Calculated properties

compound  symmetry  system  theory  volume [Å³ per atom]  observed
trigonal KLiZrF6  P312  -  PET-MAD-S 1.6 (machine-learned potential)  15.9  -
rhombohedral SnSe2  R-3m  -  SCAN+rVV10  26.8  SnSe2 (P-3m1): volume 25.64 Å³/atom (diffraction)
rhombohedral RbIBr2  R-3m  -  r2SCAN  38.3  -
tetragonal Y10CuAu  I4/mmm  -  PBEsol  27.9  -
rhombohedral CsK2Au3Bi2  R-3m  -  r2SCAN  33.2  -
tetragonal MgPt2Al  P4/mmm  -  LDA  14.3  -
tetragonal Nb2Ru3  I4/mmm  -  HSE06  15.4  -
cubic HfRu2Si  Fm-3m  -  LDA  14.0  -
Ti3Mg5  Pmmm  -  r2SCAN  20.1  -
MgLa2GeO6  R-3  at 15 GPa  PET-OMAD-S (machine-learned potential)  10.9  -
rhombohedral Hg5Se3Te2  R3m  -  PBEsol  31.1  -
cubic IrSn2  Fm-3m  -  optB86b-vdW  21.8  volume 21.22 Å³/atom (diffraction)
Hf3TiIn  Imm2  +2% uniaxial strain along [100]  r2SCAN  21.2  -
tetragonal InGa3As4  I-42m  at 1.5 GPa  CHGNet 0.3.0 (machine-learned potential)  24.3  -
trigonal SrCaAu2Ga2  P-3m1  +0.75% uniaxial strain along [1-100]  PBEsol  22.5  -
Al3GaPSb3  Amm2  -  PBEsol  26.7  -